Simulation summary

SCAN predicts that rock-salt strontium telluride has a volume per atom of 37.7 Å³/atom.

r2SCAN meta-GGA gives wurtzite CdS in P63mc a calculated min. direct gap of 1.524 eV. Experiment gives it a band gap of 2.42 eV.

PET-OMAD-S+D3(BJ) (machine-learned potential) predicts that hexagonal magnesium zinc selenide MgZnSe$_{2}$ in P6$_{3}$mc, #186 has an incompressibility of 57 GPa.

r2SCAN meta-GGA predicts that cubic NiSi$_{2}$ (nickel disilicide) in Fm$\bar{3}$m, #225 (+4.5% shear strain between [001] and [110]) (remark: without LO-TO splitting) has a highest Γ-point phonon frequency of 351 cm⁻¹.

DFT (PBEsol) gives trigonal AlB$_{2}$N$_{2}$P in P3m1, #156 a wavenumber of the lowest-lying optical phonon at the Brillouin zone centre (negative if imaginary) of 163.2 cm⁻¹.

DFT (PBEsol) gives monoclinic Fe$_{2}$Se$_{3}$S in Pm, #6 a G$_{Hill}$ of 108.2 GPa, an E$_{VRH}$ of 259.9 GPa, an ω$_{max}$(Γ) of the simulation cell of 386.3 cm⁻¹, an enthalpy of mixing ΔH$_{mix}$ from the Pnnm end members FeS$_{2}$ and FeSe$_{2}$ of 21.10 meV atom⁻¹, an isotropic Poisson ratio (VRH) of 0.201 and a polycrystalline longitudinal sound velocity of 6.462 km/s.

r2SCAN+D4 predicts that SiC in P3m1 (+0.75% biaxial strain in the (0001) plane) has a volume per atom of 10.8 Å³/atom. Experiment gives unstrained SiC (51-layer polytype, R3m) a volume of 10.34 Å³/atom (diffraction).

DFT (PBEsol) predicts that CaAl2Si2-type BaCd$_{2}$As$_{2}$ in P$\bar{3}$m1, #164 (on the lattice of BaMg2As2) has a mean nearest-neighbor separation of 2.822 angstrom and a ⟨d⟩ from the Cd site to its 4 NNs of 2.738 angstrom.

DFT (PBEsol) gives rock-salt tantalum carbide in Fm$\bar{3}$m, #225 (at 16 GPa) an electron-phonon resistivity at 300 K of 12.0 uOhm cm. When TaC (fcc, Fm-3m) at ambient pressure is measured, the resistivity is 30 μΩ cm (pyrolytic deposit).

DFT (PBEsol) predicts that tetragonal intermetallic Ta$_{3}$Al$_{5}$ in P4/mmm, #123 has an elastic constant C$_{33}$ of 217.4 GPa, an elastic constant C$_{44}$ of 103.8 GPa and an isotropic Poisson ratio (VRH) of 0.299.

SCAN predicts that hexagonal scandium lithium germanide ScLiGe in P6$_{3}$mc, #186 (remark: doubtful: it includes the strain energy of another functional's geometry) has an E$_{form}$ of -0.70 eV atom⁻¹.

revPBE predicts that AuCuSn2 in P-3m1 (remark: without LO-TO splitting) has a highest Γ-point phonon frequency of 194 cm⁻¹.

r2SCAN meta-GGA gives ScAlN2 in R3m (+1% uniaxial strain along [1-100]) (remark: doubtful) a m$_{e}$* of 1.66 m0.

DFT (PBEsol) gives B2 ScCu in Pm$\bar{3}$m, #221 a density ρ of 5.436 g/cc, a mean nearest-neighbor separation of 2.782 angstrom, a unit-cell parameter a of 3.212 angstrom and a ⟨d⟩ from the Cu site to its 8 NNs of 2.782 angstrom. In experiments on it, a = 3.257 Å (experimental lattice constant quoted from earlier work).

DFT (PBEsol) gives hexagonal molybdenum phosphide a basal-plane ρ$_{e}$-ph at 300 K of 11.49 uOhm cm, a c-axis electron-phonon resistivity at 300 K of 8.313 uOhm cm, an electron-phonon coupling constant λ of 0.266 and an electron mean free path λ (300 K) of 11.22 nm.

EAM (force field) gives beta-MgPd$_{3}$ in Pm$\bar{3}$m, #221 a wavenumber of the lowest-lying optical phonon at the Brillouin zone centre (negative if imaginary) of 117.0 cm⁻¹.